Task: estimate the PBEsol result for Bi2SnTeSe4 in P1.
Answer: volume 32.8 Å³/atom

Task: estimate the PBEsol result for YPb2 in I41/amd (remark: without LO-TO splitting).
Answer: top optical phonon 122 cm-1

Q: What does r2SCAN give for Ca2TiSnO6 in Fm-3m?
A: The density is 4.644 g/cm³, the mean distance to the nearest neighbour is 2.109 Å, the lattice constant a is 7.884 Å and the mean distance from the Ca site to its 12 nearest neighbours is 2.788 Å.

Task: estimate the RPA@r²SCAN result for LiZrRhGe in F-43m (remark: doubtful: it includes the strain energy of another functional's geometry).
Answer: energy of formation -0.78 eV/atom

Task: estimate the rVV10 result for Sn4H8N2S2 in C2/c ((001)-plane biaxial strain: +1%).
Answer: mean electron mass 0.61 m_e

Q: What does GFN1-xTB (tight binding) give for B4N2PSb in Cm ((100)-plane biaxial strain: -3%)?
A: The volume is 10.4 Å³/atom.

Q: What does PET-OMAD-S (machine-learned potential) give for Zn3Sn3Se5Te in C2/m?
A: The volume is 23.1 Å³/atom.

Task: estimate the r²SCANh result for C44H34N2S6 in P-1.
Answer: theoretical band gap 0.37 eV

Q: What does PBEsol give for SnCd4Se2Te3 in R3m?
A: The volume is 25.8 Å³/atom.

Q: What does r2SCAN give for MoIrCo5Al in Amm2 ((100)-plane biaxial strain: -0.5%)?
A: The volume is 11.5 Å³/atom.

Q: What does GLLB-SC give for magnesium tetraboride in Pnma ((100)-plane biaxial strain: +2.4%)?
A: The hole mass (harmonic mean over directions) is 0.362 m_e.

Task: estimate the HSE06 result for Pt2NiPdTe8 in P-1.
Answer: theoretical band gap 0.00 eV

Q: What does rev-vdW-DF2 give for HgCN2 in P21/c (at 8 GPa)?
A: The theoretical band gap is 1.61 eV.

Q: What does EAM (force field) give for Pt3AgAu in P1?
A: The shear modulus (Hill average) is 45.81 GPa, the Young's modulus (Hill average) is 127.9 GPa, the highest zone-centre vibration of the computed cell is 184.9 cm⁻¹, the energy relative to the Cm order is 0.104 meV/atom, the Poisson's ratio (Hill average) is 0.396 and the longitudinal speed of sound in a polycrystal is 3.740 km/s.

Q: What does MACE-MPA-0 (machine-learned potential) give for ZrRhAgSn in F-43m?
A: The lowest optical phonon at the zone centre (negative if imaginary) is 76.78 cm⁻¹.

Task: estimate the HSE06+D3 result for C4H6N2S2Pb in Pmmn.
Answer: theoretical band gap 4.08 eV

Task: estimate the LDA result for ZrTiFe2Ir2Ga2 in P-4m2 (remark: doubtful: it includes the strain energy of another functional's geometry).
Answer: energy of formation -0.61 eV/atom

Q: What does r2SCAN give for NiAg2CuO4 in P2/m (remark: doubtful)?
A: The density of states within about 0.2 eV of the Fermi level is 0.283 states/eV per atom and the spin polarisation near the Fermi level is 6.78 %.

Task: estimate the AM05 result for KCO2H in Cmcm (+2% biaxial strain in the (100) plane, other dimensions held).
Answer: mean electron mass 2.14 m_e

Task: estimate the r²SCAN+rVV10 result for C4H2N2S4 in P21/c (under 4.5 GPa).
Answer: density of states within about 0.4 eV of the Fermi level 0.221 states/eV per atom

Q: What does vdW-DF-C09 give for BiMnO3 in R3 (remark: not the ground state)?
A: The net moment is 0.20 μB/atom.
When BiMnO3 (monoclinic distorted perovskite, C2/c) is measured, the saturation moment per atom is 0.784 μB (magnetization).

Task: estimate the PBEsol+DMFT result for Nb3Au2 in I4/mmm.
Answer: largest lasting moment of a d shell in the paramagnet 0.086 μB, largest instantaneous moment of a d shell 1.761 μB and mass enhancement of the quasiparticles 1.104

Q: What does GW (G0W0@PBE) give for cubic caesium lead bromide?
A: The theoretical band gap is 2.58 eV.

Q: What does TASK give for NaAs3O4I2 in Amm2 (under 2 GPa)?
A: The mean electron mass is 0.36 m_e.

Q: What does rVV10 give for fcc krypton (remark: doubtful)?
A: The hole mass (harmonic mean over directions) is 1.615 m_e.

Q: What does PBEsol give for Pd3Ni13 in P-6m2 (under 10 GPa)?
A: The change in volume is -4.022 %.

Task: estimate the rev-vdW-DF2 result for NbSiC2 in R3m.
Answer: energy of formation 0.36 eV/atom

Task: estimate the HSE06 result for AuAlSTe in I212121.
Answer: theoretical band gap 1.14 eV

Task: estimate the MACE-MPA-0 (machine-learned potential) result for K3TaSeTe3 in R3m (+1% uniaxial strain along [0001], other dimensions held).
Answer: energy relative to the unstrained cell 0.339 meV/atom and uniaxial stress, positive in tension 0.270 GPa

Q: What does PBEsol give for KCdInCl6 in P312 (same cell size and shape as RbCdInCl6)?
A: The mean electron mass is 0.59 m_e.

Task: estimate the LDA result for Rb2KNF6 in Fm-3m.
Answer: volume 14.6 Å³/atom

Task: estimate the HSE06 result for HfTa2SiC4 in P3m1.
Answer: elastic constant C33 272.0 GPa, elastic constant C44 57.14 GPa, Poisson's ratio (Hill average) 0.344, longitudinal speed of sound in a polycrystal 5.490 km/s, transverse speed of sound in a polycrystal 2.678 km/s and elastic Debye temperature 376.4 K